Formula & Symmetry & System & Theory & Remark & Result & expt. \\
\hline
GaTe & - & atomically thin sheet & revPBE & - & ionization potential 4.99 eV & - \\
ThB$_{6}$ & Pm$\bar{3}$m & point defect H$_{\mathrm{i}}^{0}$, 28-atom cell & r²SCAN & - & maximum host-atom displacement Δr$_{max}$ 0.044 Å & - \\
MgAl$_{2}$ & P$\bar{3}$m1 & (11$\bar{2}$0) slab, 4.4 Å film & vdW-DF-C09 & doubtful & density of states N(E) averaged over approximately E$_{F}$ ± 0.2 eV 0.513 states/eV per atom & - \\
MnPtSb & F$\bar{4}$3m & (110) slab, 8.8 Å film & BLYP & doubtful: it includes the strain energy of another functional's geometry & surface formation energy 0.70 J m-2 & - \\
marcasite FeTe$_{2}$ & - & (010) slab, 6.3 Å film & RPBE & doubtful: it includes the strain energy of another functional's geometry & surface formation energy 0.63 J m-2 & - \\
wurtzite GaAs & P63mc & (11-20) surface, 4.0 Å film & r²SCAN & - & calculated minimum direct band gap 2.051 eV & bulk GaAs (zincblende, F-43m): band gap = 1.43 eV \\
GaAlTe2 & P3m1 & - & PBE+D3 & - & heat of formation -0.37 eV atom⁻¹ & - \\
Li3InCo2O6 & C2/m & - & PET-OMat-S (machine-learned potential) & - & transverse acoustic velocity v$_{T}$ in polycrystalline form 3.209 km/s; Θ$_{D}$ (elastic) 508.6 K & - \\
Ge$_{2}$SiC & P3m1 & (11$\bar{2}$0) slab, 8.8 Å film & r²SCAN+rVV10 & doubtful: the gap is so narrow that the bands may be crossed or inverted & calculated bandgap 0.03 eV & - \\
PtSeTe & P3m1 & point defect Te$_{\mathrm{Se}}^{0}$, 27-atom cell & PBE+D3(BJ) & - & density of states N(E) averaged over approximately E$_{F}$ ± 0.4 eV 0.337 states/eV per atom & - \\
YSc$_{2}$N$_{3}$ & P4/mmm & - & r²SCAN & - & a 3.299 Å; length of lattice vector c 13.92 Å & - \\
Ag2PdSn & P3m1 & (11-20) surface, 7.7 Å film & GGA-PBEsol & doubtful & density of states N(E) averaged over approximately E$_{F}$ ± 0.2 eV 0.326 states/eV per atom & - \\
FeSi-type AuBe & - & point defect In$_{\mathrm{Au}}$, 1 in 16 & r²SCAN & doubtful & substitutional energy 0.48 eV & - \\
NaNbO$_{3}$ & - & film with its surfaces parallel to the (10$\bar{1}$1) planes, about 9 Å thick, with Se for the outermost O & r²SCAN+D3(BJ)-ATM & - & CBM depth below vacuum 3.74 eV & - \\
Pb2SnS2Se & P3m1 & - & SevenNet-0 (machine-learned potential) & - & lowest zone-center optical phonon frequency (negative if imaginary) -37.46 1/cm & - \\
SrIrO$_{3}$ & Cmcm & point defect V$_{\mathrm{Sr}}^{0}$, 30-atom cell, from the pure elements & RPBE & doubtful: it includes the strain energy of another functional's geometry & defect formation enthalpy ΔH$_{f}$ 5.07 eV & - \\
rock-salt InN & Fm-3m & (001) surface, 4.7 Å film & optB88-vdW & - & surface formation energy 0.99 J m-2 & - \\
Mo$_{4}$S$_{6}$TeSe & - & atomically thin sheet & r²SCAN & doubtful & hole eff. mass (directional harmonic avg.) 3.308 m0 & - \\
orthorhombic tridymite (SiO2) & C2221 & (110) surface, 13.0 Å film & GGA-PBEsol & - & average distance from each atom to its closest neighbor 1.605 Å; slab thickness between the outermost nuclei 10.81 Å; minimum interatomic distance 1.543 Å & - \\
SnSi$_{5}$C$_{4}$Ge$_{2}$ & P3m1 & point defect As$_{\mathrm{C}}$ (site 4 of 4), 1 in 12 & GGA-PBE & - & density of states N(E) averaged over approximately E$_{F}$ ± 0.4 eV 0.173 states/eV per atom & - \\
TiNbRu2 & P4/mmm & (110) surface, 4.4 Å film & GGA-PBE & - & average distance from each atom to its closest neighbor 2.570 Å; slab thickness between the outermost nuclei 2.230 Å; minimum interatomic distance 2.562 Å & - \\
zinc-blende ZnSe & F-43m & (110) surface, 8.1 Å film & HSE & - & ionization potential 6.38 eV & ionisation energy = 6.82 eV ((110) face, photothreshold) \\
AuCu$_{3}$OS & R3m & (11$\bar{2}$0) slab, 9.8 Å film & optB88-vdW & - & CBM depth below vacuum 4.67 eV & - \\
InAlO3 & C2/m & (001) surface, 11.7 Å film & PBE+D3(BJ) & - & surface formation energy 1.68 J m-2 & - \\
Sn$_{2}$Ge$_{6}$SeS$_{7}$ & Cm & - & rev-vdW-DF2 & - & hole eff. mass (directional harmonic avg.) 0.488 m0; enthalpy of mixing ΔH$_{mix}$ from the Pm end members SnGe$_{3}$Se$_{4}$ and SnGe$_{3}$S$_{4}$ 2.060 meV/atom & - \\
TiMoC2 & R-3m & B substituting for C, 1 in 14 & r²SCAN & - & density of states N(E) averaged over approximately E$_{F}$ ± 0.4 eV 0.335 states/eV per atom & - \\
Mg$_{4}$Se$_{3}$S & Pm$\bar{3}$m & - & WC & doubtful: it includes the strain energy of another functional's geometry & enthalpy of mixing ΔH$_{mix}$ from the Fm$\bar{3}$m end members MgS and MgSe 15.59 meV/atom & - \\
Co$_{3}$Ni$_{3}$Sn$_{4}$TeS$_{3}$ & Cm & - & SevenNet-l3i5 (machine-learned potential) & - & maximum zone-centre vibrational frequency of the computational cell 372.4 1/cm & - \\
Sb$_{2}$S$_{3}$ & Pnma & - & PET-OMAD-S+D3(BJ) (machine-learned potential) & - & cell volume per atom 21.8 Å^3/atom & volume = 24.37 Å³/atom (diffraction) \\
NiFe & R$\bar{3}$m & (10$\bar{1}$1) slab, 4.3 Å film & GGA-PBEsol & - & density of states N(E) averaged over approximately E$_{F}$ ± 0.2 eV 1.209 states/eV per atom; spin polarisation in the vicinity of the Fermi level -68.80 %; maximum site-projected spin moment 2.774 μ_B & - \\
rock salt KF & - & (110) slab, 15.0 Å film & r²SCAN+D3(BJ)-ATM & - & ionization potential 5.93 eV & KF (Fm-3m): ionisation energy = 10.44 eV (photoelectric threshold) \\
InGa$_{2}$N$_{3}$ & P3m1 & point defect Sb$_{\mathrm{In}}$ (site 2 of 2), 1 in 6 & optB88-vdW & - & calculated maximum gap around the Fermi energy 0.723 eV; calculated energy of the lowest unoccupied state relative to the highest occupied state 0.723 eV & - \\